Within r2SCANh, Au6 Se5 Tl4 [P-62c] is found to have a calculated bandgap of 1.78 eV.

Within DFT (r2SCAN), K2SnSe3 [P21/c] is found to have a STH level depth of 1.00 eV and a STH binding energy of 0.22 eV.

Ag16 Al7 B1 In8 Se32 [I-4] was studied in HSEsol, where its calculated band gap including spin-orbit coupling equals 1.47 eV, its mass per unit volume equals 5.55 g cm⁻³ and its decomposition energy ΔE_d (compound minus competing phases) equals 5 meV atom⁻¹.

Within DFT-PBEsol, Ga2 Ge2 O8 Sr1 [C2/c] (compare: structure) is found to have a PBEsol equilibrium volume of 15.02 Å³ per atom and an energy of formation ΔE_f (GGA-PBEsol) of -2.041 eV atom⁻¹. Experiment gives Ga2 Ge2 O8 Sr1 (P21/c) a volume of 14.67 Å³/atom (diffraction).

Within DFT (LDA), the (001) surface of Ge2 Ni1 Zr2 [C2/m] (non-spin-polarized) is found to have a surface energy γ of 2.02 J/m2.

Within hybrid DFT (HSE06), Ca15 Sb16 Sc1 Sr8 [Cm] is found to have a mass per unit volume of 3.77 g cm⁻³ and a decomposition energy ΔE_d (compound minus competing phases) of 19 meV atom⁻¹.

Within HSE06 with spin-orbit coupling where it matters, at 300 K, B1 Ca3 O3 Sb1 [P6_3/mmc] (carriers: electrons) is found to have an n-type DOS effective mass m_d* at the HSE06 level of 1.59 mₑ.

Na2 O5 Os1 [Cc] was studied in DFT (r2SCAN), where its cell volume per atom equals 14.0 Å³ per atom.

Co3 Pd1 [P6_3/mmc] was studied in DFT (r2SCAN), where its mass per unit volume equals 9.88 g cm⁻³, its E_coh per atom equals 4.53 eV atom⁻¹ and its D(E_F) equals 0.46 per eV per atom.

Ag2 Si1 Te4 Zn1 [I-4] was studied in TASK, where its calculated energy difference ΔE_g between the smallest direct and fundamental band gaps in TASK equals 0.00 eV.

The (001) surface of Hg1 Mg2 Se3 [I-4m2] was studied in r2SCAN+rVV10, where its surface energy γ equals 0.29 J/m2.

Y3IrO [Cmcm] (temperature: 1200) was studied in PET-MAD, by classical dynamics, where its average linear CTE (300–1200 K, MD with a universal MLIP) equals 18.8 10⁻⁶/K.

O3 Sr1 Te1 [P2_1/c] was studied in a search for surface states (r2SCAN), where its calculated intrusion of empty surface bands into the bulk gap equals 0.03 eV, its calculated extent of occupied surface states into the band gap equals 0.00 eV and its calculated total in-gap energy width of surface states equals 0.03 eV.

Ag2 Ge1 S3 [Cc] was studied in hybrid DFT (HSE06), where its calculated minimum direct energy gap equals 2.17 eV and its calculated band gap including spin-orbit coupling equals 2.04 eV. Measurements on Ag2 Ge1 S3 (Cmc21) find a smallest direct gap of 2.13 eV (powder, UV-vis diffuse reflectance) and a band gap of 1.98 eV (optical absorption edge).

Interstitial Ga in PtAs [P-3m1] was studied in DFT (r2SCAN), where its interstitial gallium binding energy equals -0.31 eV, its volume occupied by a single inserted Ga atom equals 7.0 Å^3 and its net cell magnetic moment change ΔM for one added Ga atom equals 0.00 Bohr magnetons.

Within hybrid DFT (HSE06), Ba1 Bi2 O4 [C2/m] is found to have a cell volume per atom of 22.6 Å³ per atom.

Within DFT-PBEsol, ScMn2Al5 [I4/mmm] is found to have a compression modulus of 114 GPa.

La2 S5 Sn1 [Pbam] was studied in r2SCAN+rVV10, where its mass per unit volume equals 5.14 g cm⁻³, its decomposition energy ΔE_d (compound minus competing phases) equals -30 meV atom⁻¹ and its E_coh per atom equals 5.24 eV atom⁻¹.

Within DFT (r2SCAN), O4 Sc1 Ta1 [C2/m] is found to have a ΔH_f of -3.43 eV atom⁻¹.

Within DFT (r2SCAN), the (105) surface of ThCr2Si2-type LaCo2Si2 [I4/mmm] is found to have a surface energy γ of 1.50 J/m2.

The (110) surface of half-Heusler MgPdSb [F-43m] was studied in DFT (r2SCAN), where its surface energy γ equals 0.96 J/m2.

Ag2 Hg1 Si1 Te4 [I-42m] was studied in hybrid DFT (HSE06), where its calculated bandgap equals 0.68 eV.

Within hybrid DFT (HSE06), La2 O1 Se2 [P2_1/c] is found to have a calculated bandgap of 2.98 eV.

Se3 Te1 Zn4 [R3m] was studied in DFT (r2SCAN), where its ΔH_f equals -0.76 eV atom⁻¹.

Ga2 P1 Ti6 [P-62m] was studied in DFT (r2SCAN), where its compression modulus equals 139 GPa.

Se1 Te4 Zn5 [I-4] was studied in r2SCAN+rVV10, where its donor level depth E_C − E_D (hydrogenic model) equals 15.5 meV, its orbit radius of a donor electron in the hydrogenic model equals 45.4 Å and its ε_static (point-charge screening) equals 10.2.

Within the study of a defect in DD-RSH-CAM (with r2SCAN's lattice and size correction), an Ag interstitial in 8H-SiC is found to have a donor ionisation energy E_C − E_D calculated with DD-RSH-CAM of 0.26 eV, a DD-RSH-CAM acceptor ionisation energy of the defect, measured from the valence band edge of 2.63 eV and a min(E_T − E_V, E_C − E_T) for the deepest defect level in DD-RSH-CAM of 0.56 eV.

Within DFT (r2SCAN), the (20-25) surface of ilmenite-type CuVO3 [R-3] is found to have a surface energy γ of 0.61 J/m2.

Bi1 In3 S6 [P2_1/m] was studied in r2SCAN+rVV10, where its ΔH_f equals -0.67 eV atom⁻¹.

Pd1 Pt2 Sb2 [R-3m] was studied in r2SCAN+rVV10, where its cell volume per atom equals 19.7 Å³ per atom.

Within r2SCAN+rVV10, the (11-20) surface of As1 Cd1 In1 Te1 [R3m] is found to have a surface energy γ of 0.49 J/m2.

Within hybrid DFT (HSE06), O3 V1 Y1 [Pnma] is found to have a mass per unit volume of 5.58 g cm⁻³ and a decomposition energy ΔE_d (compound minus competing phases) of -30 meV atom⁻¹.